Compound	Symmetry	System	Theory	Result	lab value
layered perovskite Sr<sub>2</sub>TiO<sub>4</sub>	-	+1.2% shear strain between [110] and [001]	DFT-PBEsol	calculated VBM–CBM gap 2.01 eV	unstrained Sr2TiO4 (I4/mmm): band gap 3.52 eV (powder, 295 K, diffuse reflectance)
In<sub>5</sub>GaSe<sub>3</sub>S<sub>3</sub>	P3m1	+0.75% biaxial strain in the (0001) plane	PET-OMAD-S+D3(BJ) (machine-learned potential)	elastic strain energy 0.826 meV/atom; mean in-plane stress (negative in compression) 0.686 GPa	-